First-principles data

| formula | symmetry | theory | result | measured |
|---|---|---|---|---|
| GaSe | P-6m2 | r2SCAN+rVV10 | calculated least direct gap 1.43 eV | smallest direct gap = 2.02 eV (2H epsilon layered hexagonal, 300 K, optical absorption) |
| Ta2Sn3TiAl2O16 | P2 | HSE | calculated band gap 4.07 eV | - |